{"compound": "ZnHgC4N4Se3S", "space_group": "P1", "method": "TASK", "calculated Eg (direct) [eV]": 3.257}
{"compound": "Ta10AgAu", "space_group": "C2/m", "method": "MACE-MPA-0 (machine-learned potential)", "enthalpy of formation [eV/atom]": 0.08}
{"compound": "Rh₉VTi₂", "space_group": "No. 164", "method": "vdW-DF-C09", "mean density of states in a window of roughly ±0.4 eV centred on EF [states/eV per atom]": 0.815}
{"compound": "CuCN", "space_group": "P6mm", "method": "DFT-r2SCAN", "remark": "doubtful: it includes the strain energy of another functional's geometry", "enthalpy of formation [eV/atom]": 0.32, "measured": "CuCN (phase not stated): formation enthalpy 95 kJ/mol (298 K)"}
{"compound": "AlInCaCl₆", "space_group": "No. 149", "method": "DFT-r2SCAN", "relative permittivity εr (electronic contribution, averaged over directions)": 2.988, "n∞ (orientational average)": 1.729, "birefringence (ne − no)": 0.003}
{"compound": "SnNi₃", "space_group": "No. 194", "method": "PBEsol+DMFT", "calculated band gap Eg [eV]": 0.00, "measured": "band gap 0 eV (metallic, no gap)"}
{"compound": "Pt₂PbSrBa₂O₆", "space_group": "No. 8", "system": "+1.6% (010) biaxial strain, out-of-plane dimension fixed", "method": "DFT-r2SCAN", "remark": "without LO-TO splitting", "highest optical phonon frequency at Γ [cm^-1]": 574}
{"compound": "Pd2PtSn", "space_group": "P4/mmm", "system": "-3% biaxial strain in the (001) plane", "method": "LAK", "atomic volume [Å³/atom]": 16.7}
{"compound": "BaCu2O3", "space_group": "Cmmm", "method": "DFT-HSE06", "bulk modulus K [GPa]": 93}
{"compound": "IrBa₂H₅", "space_group": "No. 107", "method": "PBEsol+SOC", "calculated Eg (direct) [eV]": 0.320}
{"compound": "Al₃Co₂Ru", "space_group": "No. 123", "method": "WC", "mean density of states in a window of roughly ±0.2 eV centred on EF [states/eV per atom]": 0.447}
{"compound": "BeMgPH", "space_group": "No. 156", "method": "DFT-PBEsol", "bulk modulus K [GPa]": 73}
{"compound": "NiWTi₂", "space_group": "No. 225", "system": "uniaxial strain ∥ [001]: +0.5%", "method": "DFT-r2SCAN", "mean density of states in a window of roughly ±0.2 eV centred on EF [states/eV per atom]": 0.444, "average band velocity magnitude at EF [10⁵ m/s]": 3.205, "ΔE vs. the undeformed cell [meV/atom]": 0.262, "uniaxial stress (+ tensile, − compressive) [GPa]": 1.149}
{"compound": "Ga3P2As", "space_group": "P63mc", "method": "PET-MAD-S 1.6+D3(BJ) (machine-learned potential)", "enthalpy of formation [eV/atom]": -0.47}
{"compound": "Bi₂Al₃SbO₆", "space_group": "No. 12", "method": "DFT (LDA)", "enthalpy of formation [eV/atom]": -2.26}
{"compound": "Ga₆InP₇", "space_group": "No. 44", "system": "+2.4% (001) biaxial strain, out-of-plane dimension fixed", "method": "MS0", "calculated Eg (direct) [eV]": 1.798}